First-principles data

When unstrained ZnO (P63mc) is measured, the volume is 11.90 Å³/atom (293 K, diffraction). Calculations on zinc oxide (ZnO) [F-43m, no. 216] (under uniaxial strain of -0.8% in the [110] direction) with mBEEF yield a volume per atom of 12.2 Å³/atom. With DFT-PBEsol, we obtain for ZnAl4As4S [R3m, no. 160] ((0001) biaxial strain, ε = +2.4%) a volume per atom of 23.0 Å³/atom. With CHGNet 0.3.0 (machine-learned potential), we obtain for CrB-type yttrium monosilicide (under uniaxial strain of -3% in the [010] direction) a volume per atom of 21.6 Å³/atom. In the lab, unstrained InP (F-43m) shows a volume of 25.27 Å³/atom (diffraction). With GFN1-xTB (tight binding), we obtain for cubic indium phosphide [F-43m, no. 216] ((110) biaxial strain, ε = -2.25%) a volume per atom of 26.0 Å³/atom. Calculations on V3MoS5Se3 [P3m1, no. 156] with rVV10 yield a total magnetic moment per atom of 0.22 μ_B/atom. With HISS, we obtain for YScO2 [R-3m] (at 12 GPa) a lowest Γ-point phonon frequency excluding acoustic modes (imaginary reported as negative) of 153.1 cm^-1. Calculations on In4Cu4BiSb3 [P-43m, no. 215] with DFT-r2SCAN yield a lowest Γ-point phonon frequency excluding acoustic modes (imaginary reported as negative) of 51.55 cm^-1. Calculations on BaSr2La [P4/mmm, no. 123] with DFT-PBEsol yield a near-Fermi-level density of states (DOS, window half-width ≈ 0.2 eV) of 1.512 states/eV per atom, a Fermi velocity averaged over the Fermi surface of 1.930 10⁵ m/s, a polycrystalline shear modulus in the Voigt-Reuss-Hill approximation of 5.80 GPa, an isotropic Young's modulus in the Voigt–Reuss–Hill (VRH) scheme of 15.33 GPa, an elastic stiffness c11 of 23.30 GPa and an elastic stiffness c12 of 7.74 GPa. With r2SCAN+rVV10, we obtain for Sn4SSe2Te [P2/m] a volume per atom of 27.3 Å³/atom. Calculations on W7Ir [Pm-3] with DFT-r2SCAN yield an intrinsic resistivity at 300 K of 34.1 μΩ cm. Calculations on Sr2WAlO6 [Fm-3m, no. 225] with WC yield an E_form of -2.83 eV/atom. In experiments on unstrained SiC (2H, P63mc), the electronic permittivity is 6.84 (along c) and the refractive index is 2.6686 (at 500 nm). With DFT-r2SCAN, we obtain for 2H-silicon carbide (+1.5% [1-100]/[11-20] shear strain) a lowest Γ-point phonon frequency excluding acoustic modes (imaginary reported as negative) of 269.6 cm^-1, a ⟨ε∞⟩ of 6.589 and a polarization-averaged long-wavelength refractive index of 2.567.